First-principles data

Pb2HfZrO6 (space group P4mm) was studied in GGA-PBE, where its theoretical minimum direct band gap equals 2.601 eV.
GaBNAs (space group P-6m2) was studied in LDA, where its theoretical minimum direct band gap equals 0.157 eV.
Within GLLB-SC, MgZrO3 (space group Cm) ((001) in-plane biaxial strain of -1.2%) is found to have a theoretical minimum direct band gap of 5.806 eV.
Within LDA+SOC, Mg4CBr4 (space group I4/mmm) is found to have a theoretical minimum direct band gap of 0.821 eV.
Within r²SCAN, spinel In2CdSe4 is found to have a theoretical minimum direct band gap of 0.940 eV. When In2CdSe4 (β) is measured, the smallest direct gap is 1.49 eV (300 K, unpolarized, absorption).
zinc-blende AgI ((001) in-plane biaxial strain of -1.5%) was studied in PBE+D4, where its theoretical minimum direct band gap equals 1.322 eV. When unstrained AgI (zincblende, F-43m) is measured, the band gap is 2.8 eV.
Within r²SCAN, quartz-type GeO2 is found to have a theoretical minimum direct band gap of 3.945 eV. Experimentally, GeO2 (P3221) has a band gap of 6.6 eV (hexagonal, quartz type).
Within GW (G₀W₀@PBE), ordered In0.5Al1.5O3 (space group R3) (in the GaAl3O6 lattice) is found to have a theoretical minimum direct band gap of 6.499 eV.
Within PBE+D3, hexagonal CdTe is found to have a theoretical minimum direct band gap of 0.822 eV. When CdTe (P63mc) is measured, the band gap is 1.47 eV (film, UV-Vis absorption).
Y2InN3 (space group P-3m1) (-1% uniaxial strain along [0001]) was studied in HSE06@PBE, where its theoretical minimum direct band gap equals 1.966 eV.
Ga2Al2GeO8 (space group Cm) (+1.6% biaxial strain in (001), no Poisson relaxation) was studied in GGA-PBE, where its theoretical minimum direct band gap equals 2.467 eV.
Sr3SbCl3 (space group Pm-3m) was studied in GW (G₀W₀@PBE), where its theoretical minimum direct band gap equals 2.878 eV.